Compound; Symmetry; Theory; Remark; Calculated band gap [eV]; lab value
orthorhombic Ba2SnSb2; Immm, No. 71; r2SCAN+rVV10; -; 0.00; -
tetragonal YbGa3; I4/mmm, No. 139; r2SCAN meta-GGA; -; 0.00; -
ZnIBr; P2221; DD-RSH-CAM with spin-orbit coupling; -; 4.85; -
KSc(SO4)2; P-3; HSE06 hybrid DFT; -; 6.77; -
monoclinic Ge3TeI2Br2; Cm, No. 8; r2SCAN+rVV10; -; 0.97; -
RbB2F7; Cm; HSE06 hybrid DFT; -; 10.20; -
rhombohedral TlInF6; R-3, No. 148; G0W0 with spin-orbit coupling; -; 6.15; -
NiSi; P-62m; r2SCAN meta-GGA; -; 0.00; NiSi (Pnma): band gap 0 eV (metallic, no gap)
orthorhombic CaTiN2; Pmmn, No. 59; HSE06 hybrid DFT; -; 1.92; -
monoclinic BaSbI; P2_1/m, No. 11; HSE06+D3; -; 0.36; -
tetragonal Cu2GaAlSe4; I-4, No. 82; HSE06 hybrid DFT; -; 1.78; CuAl0.5Ga0.5Se2 (alloy): band gap 2.21 eV (single crystal, 10 K, from A exciton series, wavelength-modulated reflectivity)
orthorhombic InAlP2S8; P222, No. 16; rev-vdW-DF2; -; 2.36; -
spinel MgSc2Te4; -; HSE06 hybrid DFT; -; 1.16; -
NaPt2Zn3; P6/mmm; DFT (PBE); -; 0.00; -
Rb2CeBr6; Fm-3m; HSE06 hybrid DFT; -; 2.58; -
orthorhombic ordered Cd0.5Zn0.5Sb2; F222, No. 22; r2SCAN+rVV10; -; 0.13; -
LiTaN2; P-6m2; HSE06 hybrid DFT; -; 0.00; -
monoclinic Tb2W2C3; C2/m, No. 12; r2SCAN meta-GGA; 4f levels left out; 0.00; -
half-Heusler LiZnAs; -; HSE06 hybrid DFT; -; 1.52; band gap 1.51 eV (300 K, optical absorption edge)
trigonal Na3Li(SO4)2; P-3m1, No. 164; r2SCAN+rVV10; -; 6.43; -
Sr2NCl; R-3m; HSE06 hybrid DFT; -; 2.88; -
tetragonal FeSc2Te2; I-42d, No. 122; HSE06 hybrid DFT; -; 0.00; -
Ba2PBr; R-3m; G0W0 with spin-orbit coupling; -; 2.30; -
orthorhombic Na3POS3; Cmc2_1, No. 36; HSE06 hybrid DFT; -; 4.14; -